{"formula": "monoclinic O7TiV2", "sg": "C2, monoclinic", "xc": "r2SCAN meta-GGA", "energy relative to competing phases [meV atom⁻¹]": 22}
{"formula": "SrCaGa3Al", "sg": "P3m1", "xc": "r2SCAN meta-GGA", "compression modulus [GPa]": 46}
{"formula": "monoclinic F4MoNa", "sg": "C2/c, monoclinic", "xc": "r2SCAN meta-GGA", "volume [Å3/atom]": 13.2}
{"formula": "rhombohedral LaO3V", "sg": "R-3c, rhombohedral", "measured": "LaO3V (Pnma): volume 12.11 Å³/atom (diffraction)", "xc": "DFT (PBEsol)", "volume [Å3/atom]": 11.5}
{"formula": "cubic O2Os", "sg": "Fm-3m, cubic", "measured": "O2Os (P42/mnm): formation enthalpy -295.8 kJ/mol (298.15 K, solid-electrolyte emf with DSC heat capacity)", "xc": "r2SCAN meta-GGA", "formation energy [eV per atom]": -0.89}
{"formula": "tetragonal Ag2BaKTe4", "sg": "I4mm, tetragonal", "xc": "r2SCAN+rVV10", "computed E_g [eV]": 0.00}
{"formula": "orthorhombic BRuU", "sg": "Pnma, orthorhombic", "case": "treated as non-magnetic", "xc": "r2SCAN meta-GGA", "volumetric mass density [g/cm³]": 13.32, "atomisation energy per atom [eV per atom]": 6.24, "density of states at the Fermi energy [per eV per atom]": 1.064}
{"formula": "YFe3Rh2", "sg": "P6/mmm", "xc": "DFT (PBE)", "total magnetic moment per atom [Bohr magnetons per atom]": 0.00}
{"formula": "zinc-blende OZn", "measured": "band gap 3.27 eV (zinc blende)", "xc": "HSE06 hybrid DFT", "computed E_g [eV]": 2.43}
{"formula": "orthorhombic DyGe2Ni", "sg": "Immm, orthorhombic", "xc": "DFT (PBE)", "remark": "4f levels left out", "computed E_g [eV]": 0.00}
{"formula": "rhombohedral Cl6K2Ni", "sg": "R-3m, rhombohedral", "xc": "r2SCAN+rVV10", "volume [Å3/atom]": 23.6}
{"formula": "Li3Ni6BeB2", "sg": "R-3m", "xc": "r2SCAN meta-GGA", "compression modulus [GPa]": 105}
{"formula": "orthorhombic AlCuTi", "sg": "Cmcm, orthorhombic", "xc": "r2SCAN meta-GGA", "volume [Å3/atom]": 14.4}
{"formula": "tetragonal GeIrYb", "sg": "P4/nmm, tetragonal", "xc": "r2SCAN meta-GGA", "formation energy [eV per atom]": -0.81}
{"formula": "Sc2Ir5SiB2", "sg": "P4/mbm", "xc": "DFT (PBE)", "volumetric mass density [g/cm³]": 13.71, "energy relative to competing phases [meV atom⁻¹]": -91, "atomisation energy per atom [eV per atom]": 7.05, "density of states at the Fermi energy [per eV per atom]": 0.25}
{"formula": "hexagonal AlFe3Li2Ni9P6", "sg": "P-6, hexagonal", "xc": "r2SCAN meta-GGA", "formation energy [eV per atom]": -0.56}
{"formula": "orthorhombic Nb2O6Sr", "sg": "Pmm2, orthorhombic", "xc": "HSE06 hybrid DFT", "formation energy [eV per atom]": -2.93}
{"formula": "rhombohedral CrF3Fe2O3", "sg": "R-3, rhombohedral", "xc": "r2SCAN+U", "formation energy [eV per atom]": -2.24}
{"formula": "hexagonal Cu3KNa2Te3", "sg": "P-6m2, hexagonal", "xc": "r2SCAN+rVV10", "volume [Å3/atom]": 24.8}
{"formula": "BaSc2F8", "sg": "C2/m", "xc": "r2SCAN meta-GGA", "total magnetic moment per atom [Bohr magnetons per atom]": 0.00}
{"formula": "tetragonal Al2As3KZn", "sg": "P42/mmc, tetragonal", "xc": "r2SCAN+rVV10", "volume [Å3/atom]": 24.5}
{"formula": "RbBi2BrF6", "sg": "P-3m1", "xc": "DD-r2SCANH with spin-orbit coupling", "excess of the smallest direct bandgap over the fundamental bandgap at the DD-r2SCANH level [eV]": 0.10}
{"formula": "orthorhombic FeMoO3", "sg": "Pnma, orthorhombic", "xc": "r2SCAN+U", "total magnetic moment per atom [Bohr magnetons per atom]": 0.40}
{"formula": "cubic Be22Mo", "sg": "Fd-3m, cubic", "case": "compare: mixture", "xc": "RPBE", "volume calculated with the RPBE functional [Å3/atom]": 8.60, "formation energy computed using the RPBE functional [eV per atom]": -0.049}
{"formula": "orthorhombic CoGaGeLu", "sg": "Cmcm, orthorhombic", "xc": "r2SCAN meta-GGA", "volume [Å3/atom]": 17.0}
{"formula": "monoclinic KMnO8S2", "sg": "C2/m, monoclinic", "xc": "r2SCAN+U", "volume [Å3/atom]": 14.0}
{"formula": "cubic H3Sb", "sg": "P213, cubic", "xc": "r2SCAN+D4", "volume [Å3/atom]": 17.8}
{"formula": "Cs2Pb2O3", "sg": "I213", "xc": "r2SCAN meta-GGA", "total magnetic moment per atom [Bohr magnetons per atom]": 0.00}
{"formula": "orthorhombic CeN2Sr", "sg": "Pmm2, orthorhombic", "measured": "CeN2Sr (R-3m): volume 17.00 Å³/atom (diffraction)", "xc": "r2SCAN meta-GGA", "volume [Å3/atom]": 17.3}
{"formula": "orthorhombic Bi2Ca", "sg": "Cmcm, orthorhombic", "measured": "band gap 0 eV (a metal, no gap)", "xc": "HSE06 hybrid DFT", "computed E_g [eV]": 0.00}
{"formula": "tetragonal Co2O6Te", "sg": "P42/mnm, tetragonal", "xc": "r2SCAN+rVV10", "computed lowest direct bandgap [eV]": 0.77}
{"formula": "YTa3Os2", "sg": "P4/mmm", "xc": "r2SCAN meta-GGA", "computed E_g [eV]": 0.00}